Benchmark for Cu12As4S13 tennantite

Density. In the lab it is 4.642 g/cm³ (tetrahedrite, 298 K, X-ray diffraction) and 4.641 g/cm³ (tennantite, 299 K, X-ray cell volume). Calculations give 4.78 g/cm³ with r2SCAN+rVV10, 4.841 g/cm³ with DFT (PBEsol) and 4.7 g/cm³ with r2SCAN meta-GGA.

Lattice constant a. Experiment gives 10.19 Å (tennantite, tetrahedrite type) and 10.168 Å. Calculations give 10.05 Å with DFT (PBEsol).

Formation energy. Measurements give -674 kJ/mol, or -0.241 eV per atom (formation enthalpy, at 298 K, by electromotive force measurements). Calculations give -0.286 eV/atom with r2SCAN+rVV10 and -0.287 eV/atom with r2SCAN meta-GGA.

Volume. Measurements give 18.24 Å³/atom (diffraction). Calculations give 17.49 Å³/atom with PET-OMAD-S (machine-learned potential), 18.02 Å³/atom with r2SCAN meta-GGA, 17.73 Å³/atom with r2SCAN+rVV10 and 17.5 Å³/atom with DFT (PBEsol).